Computed values

MACE-MPA-0 (machine-learned potential) predicts that ReNiGe (F-43m) has an aggregate compressional wave velocity VP of 4.428 km s⁻¹, a polycrystalline transverse sound velocity of 1.490 km s⁻¹ and a Debye temperature from elastic constants of 204.6 K. DFT (PBE) predicts that Pd4GeSi (P-6m2) (at 6 GPa) has a DOS within ~0.2 eV of EF of 0.485 states/eV per atom. DFT (PBE) predicts that Al3GaO6 (Pm) (remark: doubtful) has a hole conductivity effective mass (directional harmonic mean) of 2.372 m0. r2SCAN meta-GGA gives ScYN2 (P4/mmm) a ΔHf of -1.99 eV atom⁻¹. GW (G₀W₀@PBE) predicts that CaMgGe (F-43m) has a calculated min. direct gap of 1.690 eV. DFT (PBE) predicts that ReMo3S5Se3 (Pm) (-1.5% (001) biaxial strain) (remark: doubtful: the cell may not be fully relaxed) has a DOS within ~0.4 eV of EF of 0.257 states/eV per atom. rev-vdW-DF2 predicts that 2H-WTe2 (-1.5% (0001) biaxial strain) has a lattice parameter a of 3.496 Å, a cell parameter along the c axis of 14.22 Å, a crystallographic density Dx of 9.683 g/cm3, an average nearest-neighbour interatomic distance of 2.735 Å, a min. W–1NN distance of 2.735 Å and a longest W bond length in the first coordination shell of 2.735 Å. Experiment gives unstrained WTe2 (orthorhombic, Pmn21) a density of 9.51 g/cm³. PET-OMat-S (machine-learned potential) gives Mn2BiCl (P3m1) (at 6 GPa) an atomic volume of 18.4 Å³ per atom. MACE-MPA-0 (machine-learned potential) predicts that Li3Mn2La (P6/mmm) (remark: not the ground state; without LO-TO splitting) has a highest optical phonon frequency at Γ of 471 1/cm. DFT (PBE) predicts that Na2SeO4 (Fddd) has an atomic volume of 14.6 Å³ per atom. In the lab, Na2SeO4 (Fddd) shows a volume of 13.94 Å³/atom (diffraction). TPSS gives hcp Zr a DOS within ~0.2 eV of EF of 1.083 states/eV per atom and an average band velocity magnitude at EF of 3.270 10⁵ m/s. PW91 gives L10 FeNi (P4/mmm) (+2% biaxial strain in the (001) plane) a magnetic moment of 1.63 μB/atom. As measured, unstrained Fe0.5Ni0.5 (alloy, Fm-3m) has a saturation moment per atom of 1.69 μB (experimental value quoted from Swartzendruber et al.). PET-OMat-S+D3(BJ) (machine-learned potential) gives AlB3N3P (Pmm2) (remark: without LO-TO splitting) a highest optical phonon frequency at Γ of 1244 1/cm. DFT (PBE) predicts that antifluorite Rb2Se (Fm-3m) (+0.8% (110) biaxial strain) has a lowest optical-branch frequency at the BZ center (negative for an imaginary mode) of 73.05 1/cm, a direction-averaged optical dielectric constant of 3.333 and a n∞ (orientational average) of 1.826. r2SCAN meta-GGA predicts that AgTlSe (Pnma) (on the lattice of AgTlTe) has a polycrystalline shear modulus in the Voigt-Reuss-Hill approximation of 12.37 GPa, a polycrystalline Young's modulus (Hill) of 31.77 GPa, a ν_VRH of 0.284, an aggregate compressional wave velocity VP of 2.323 km s⁻¹, a polycrystalline transverse sound velocity of 1.276 km s⁻¹ and a Debye temperature from elastic constants of 138.7 K. DFT (PBEsol) predicts that InSc3N4 (P4/mmm) (+1% [100] uniaxial strain) has an atomic volume of 11.6 Å³ per atom.